Calculated properties

* InGa2AlP4 [P-42m]: HSE06 hybrid DFT elastic constant C33 130.7 GPa, elastic constant C44 62.51 GPa, Poisson's ratio (Hill average) 0.254, Vickers hardness (empirical estimate) 7.386 GPa, longitudinal speed of sound in a polycrystal 6.173 km/s, transverse speed of sound in a polycrystal 3.545 km/s
* MgLa2TiO6 [R-3]: HSE06 hybrid DFT theoretical band gap 4.95 eV
* In3Se [Imm2]: HSE06 hybrid DFT volume 27.4 Å³/atom
* HfPdPb [Pnma]: BLYP density of states within about 0.4 eV of the Fermi level 0.553 states/eV per atom
* Fe7Mn3PdNi3 [P4mm]: PET-OMat-S (machine-learned potential) (remark: without LO-TO splitting) highest zone-center phonon 277 cm-1
* Fe5Sn2Si [Cmmm]: r2SCAN meta-GGA (remark: not the ground state; doubtful: it relaxed to a cell whose proportions differ from the given one's by over 8%) density of states within about 0.4 eV of the Fermi level 0.684 states/eV per atom, spin polarisation near the Fermi level -32.34 %, largest spin moment on one atom 2.903 μB
* SrAu5Zn [I-4m2]: r2SCAN meta-GGA lattice constant a 7.191 Å, lattice constant c 5.329 Å, density 13.71 g/cm³, mean distance to the nearest neighbour 2.812 Å, shortest distance from Sr to its first shell of neighbours 3.094 Å, longest distance from Sr to its first shell of neighbours 3.326 Å
* C31H16Br2N9 [P-1], P = 3 GPa: HSE06+D3(BJ) (remark: doubtful: the cell isn't fully relaxed) volume 10.2 Å³/atom [experiment: C31H16Br2N9 (P-1) at ambient pressure: volume 12.22 Å³/atom (293 K, diffraction)]
* Zr3NbAl2C2 [P3m1]: MACE-MPA-0 (machine-learned potential) volume 16.6 Å³/atom
* Na5HF4 [C2/m], ε_biax = -0.5% in the (010) plane: HSE06 hybrid DFT theoretical band gap 5.68 eV
* KNaSr2Cl6 [R3], (10-10) plane strained biaxially by -2.4%, remaining dimensions unchanged: LC-ωPBE theoretical band gap 12.13 eV
* Ni3C [P6322], +2.25% biaxial strain in the (10-10) plane, other dimensions held: r2SCAN meta-GGA density of states within about 0.2 eV of the Fermi level 0.632 states/eV per atom, mean in-plane stress, positive in tension 9.928 GPa